Simulation summary

* monoclinic PbBiO₂F (space group P2₁/m), +1.5% axial strain along [001] at fixed cross-section: DD-r2SCANH computed smallest direct gap 4.229 eV
* tetragonal Cs₂PbCl₄Br₂ (space group I4/mmm): HSE06 computed smallest direct gap 2.184 eV
* rhombohedral Be₂Zn₃S₃Se₂ (space group R3m): HSE06 computed smallest direct gap 3.307 eV
* monoclinic Cu₂HfS₃ (space group P2₁/m): optPBE-vdW (remark: doubtful: the result may owe much to the strain of another method's geometry) computed smallest direct gap 0.623 eV
* monoclinic SrH₂SnO₂BrCl (space group Cm): evGW0@r2SCAN computed smallest direct gap 4.854 eV
* trigonal ordered In₀.₅Al₀.₅P₀.₅As₀.₅ (space group P3m1): PBEsol computed smallest direct gap 1.167 eV
* Ge4RuP4 (space group P1), -1.5% biaxial strain in the (001) plane: HSE06 computed smallest direct gap 2.014 eV, energy relative to the unstrained cell 6.147 meV/atom, mean in-plane stress, positive in tension -3.722 GPa
* In3GaP3As (space group Amm2): OFR2 computed smallest direct gap 0.592 eV
* wurtzite cadmium telluride, pressure: 4 GPa: HSEsol computed smallest direct gap 1.816 eV [experimental value: CdTe (P63mc): band gap 1.47 eV (film, UV-Vis absorption)]
* rhombohedral potassium metaarsenate (space group R3̄): evGW0@r2SCAN computed smallest direct gap 6.445 eV
* Rb2TiCl4Br2 (space group I4/mmm): DD-RSH-CAM computed smallest direct gap 5.153 eV
* HP1-SiS2 (space group P21/c), at 2 GPa: HSE06+D3 computed smallest direct gap 4.103 eV
* Ba4HfGe3O12 (space group P4/mmm): HSE06 computed smallest direct gap 3.279 eV
* In3Ga2Al2P7 (space group I-4m2), on the lattice of In3Ga2Al2As7: HSE06 computed smallest direct gap 1.466 eV
* Pb2Sn2SSe3 (space group Pmm2): HISS computed smallest direct gap 0.333 eV
* hexagonal CsScTe₂ (space group P6₃/mmc): HSEsol computed smallest direct gap 2.135 eV, hole mass (harmonic mean over directions) 0.350 m_e, shear modulus (Hill average) 19.73 GPa, Young's modulus (Hill average) 49.49 GPa, elastic constant C11 55.33 GPa, elastic constant C12 20.88 GPa
* Ca2Li2SeTeF2 (space group P4mm): r2SCAN+rVV10 computed smallest direct gap 2.821 eV
* monoclinic CsNa₂Au₃Br₆ (space group C2/m): HSE06 computed smallest direct gap 4.253 eV
* rhombohedral MgLaLuSiO₆ (space group R3): BEEF-vdW computed smallest direct gap 4.567 eV
* rhombohedral rubidium niobate (space group R3m): r2SCANh computed smallest direct gap 4.420 eV
* monoclinic AgCuBi₂S₂Te₂ (space group C2): HISS computed smallest direct gap 1.057 eV
* monoclinic Ca₂VAsO₇ (space group Cm): HSE06 computed smallest direct gap 5.394 eV
* In2TaAsO8 (space group Cmmm): N12 computed smallest direct gap 1.121 eV
* rhombohedral ordered W₀.₅Mo₀.₅O₃ (space group R3m), uniaxial strain ∥ [0001]: -1%: ωB97X computed smallest direct gap 8.823 eV, energy relative to the unstrained cell 0.723 meV/atom, uniaxial stress, positive in tension -1.468 GPa
* tetragonal YIn₂AlN₄ (space group I4̄), constrained to the ScIn₂AlN₄ lattice: AM05 computed smallest direct gap 1.936 eV
* β-beryllium oxide, uniaxial strain ∥ [100]: +4.5%: HISS computed smallest direct gap 10.09 eV [experimental value: unstrained BeO (P63mc): band gap 10.6 eV]
* rhombohedral Ga₇Sb₅As₂ (space group R3m), pressure: 4 GPa: PBE0+SOC computed smallest direct gap 0.715 eV
* monoclinic YBS₃ (space group C2/m): B3LYP+SOC computed smallest direct gap 3.136 eV
* RbSnSe2F (space group P21/m): PBE0 computed smallest direct gap 2.518 eV
* CsRbSn2O3 (space group R-3m), at 4.5 GPa: HSE06 computed smallest direct gap 1.348 eV
* monoclinic strontium dialuminate (space group C2/c), +2% equibiaxial strain in (001): HSE06 computed smallest direct gap 5.291 eV [experimental value: SrAl4O7 (C2/c): optical gap 5.11 eV (powder, doped with 15% Dy3+, combustion synthesis, UV absorption)]
* rhombohedral ordered Cd₀.₅Zn₀.₅S₀.₇₅Te₀.₂₅ (space group R3m): SCAN0 computed smallest direct gap 1.352 eV